Calculated properties

1. AlPN2 (space group C2/m): PBEsol calculated bandgap energy 1.15 eV
2. SnZr2O3 (space group P-6m2): PBEsol calculated bandgap energy 0.00 eV
3. BiGaTlI (space group P63mc): rSCAN calculated bandgap energy 0.00 eV
4. nickel digermanide (NiGe2) (space group P-3m1): PBEsol calculated bandgap energy 0.00 eV
5. SnAl2CdO6 (space group P-3m1), +0.75% biaxial strain in the (0001) plane: PBE0 calculated bandgap energy 1.06 eV
6. Ga3Er (space group Pm-3m): WC calculated bandgap energy 0.00 eV
7. Th2N2BrCl (space group P21/m), +3% biaxial strain in the (001) plane, other dimensions held: r2SCAN+rVV10 calculated bandgap energy 3.03 eV
8. arsenopyrite (iron sulfarsenide), +4.5% shear strain between [100] and [010]: WC calculated bandgap energy 0.71 eV [experiment: unstrained FeAsS (P21/c): band gap = 0.78 eV]
9. Si2GeSn (space group P3m1), +1.6% uniaxial strain along [11-20], other dimensions held: PBEsol calculated bandgap energy 0.00 eV
10. Ge2As2Te5 (space group P-3m1), +3% uniaxial strain along [11-20]: GW (G₀W₀@PBE) (remark: doubtful: the k-points may have missed a band edge, or a crossing of bands) calculated bandgap energy 0.31 eV
11. CdPbSe2 (space group R-3m): PBEsol calculated bandgap energy 0.28 eV
12. Hf2GeSiO8 (space group I-4), -3% biaxial strain in the (110) plane: HSE06@PBE calculated bandgap energy 6.36 eV
13. D022 VPd3 (space group I4/mmm): PBE (remark: not the ground state) calculated bandgap energy 0.00 eV
14. MgHgPb3Te5 (space group R3m), at 4 GPa: revPBE calculated bandgap energy 0.00 eV
15. GaInScN3 (space group C2/c): HSEsol calculated bandgap energy 2.58 eV
16. Al3In3AsSb5 (space group Pmm2), +1% biaxial strain in the (001) plane: LDA calculated bandgap energy 0.22 eV
17. HgPbSe2, isolated sheet, +0.75% biaxial strain in its plane: HSE03 calculated bandgap energy 0.82 eV
18. LiIn (space group Fd-3m): AM05 calculated bandgap energy 0.00 eV
19. NbGaPb2O6 (space group P4/mmm), -0.5% biaxial strain in the (100) plane: PBE calculated bandgap energy 1.05 eV
20. CdSn3O4 (space group Cm): r2SCAN+rVV10 calculated bandgap energy 1.01 eV
21. wurtzite aluminum antimonide, +2.25% biaxial strain in the (0001) plane: LDA calculated bandgap energy 0.58 eV [experiment: unstrained AlSb (phase not stated): band gap = 1.6 eV (indirect, approximate absorption edge, optical absorption)]
22. NbMoSe2S2 (space group P3m1), -1% uniaxial strain along [1-100]: rev-vdW-DF2 calculated bandgap energy 0.00 eV
23. ReTiNb2 (space group P2/m): BLYP calculated bandgap energy 0.00 eV
24. ZnMgO2 (space group P3m1), +3.6% biaxial strain in the (0001) plane: LDA (VWN) calculated bandgap energy 1.63 eV [experiment: Mg0.5Zn0.5O (alloy): band gap = 4.5 eV (film)]
25. Mg2GeSiO6 (space group R3), +2% biaxial strain in the (0001) plane, other dimensions held: HSE06@PBE calculated bandgap energy 5.97 eV
26. PdK2C2 (space group P-3m1), +2.4% uniaxial strain along [0001], other dimensions held: HSE06 calculated bandgap energy 2.40 eV [experiment: PdK2C2 (P-3m1): optical gap = 2.55 eV (at the absorption edge's inflection point, at an unstated temperature, by diffuse reflectance, on a powder)]
27. ZnCd2Te3 (space group I-4m2): HSE06@PBE calculated bandgap energy 1.38 eV
28. Pb3Ge2Se5 (space group R-3m), at 2 GPa: r2SCAN+rVV10 calculated bandgap energy 0.19 eV [experiment: Pb0.6Ge0.4Se (alloy, Fm-3m) at ambient pressure: band gap = 0.4 eV (295 K, optical absorption edge)]
29. TiSiC2 (space group P63mc): AM05 calculated bandgap energy 1.15 eV
30. CsPbBr2Cl (space group P4/mmm), -1.6% biaxial strain in the (100) plane: PBEsol0 calculated bandgap energy 2.98 eV [experiment: unstrained CsPbBr2Cl (alloy, Pnma): band gap = 2.59 eV]
31. wurtzite InSb (space group P63mc), +3% biaxial strain in the (11-20) plane, other dimensions held: LDA calculated bandgap energy 0.00 eV [experiment: unstrained InSb (sphalerite, F-43m): band gap = 0.17 eV (300 K, direct)]
32. Cd6S4SeTe (space group P3m1): PBE0+D3(BJ) calculated bandgap energy 1.23 eV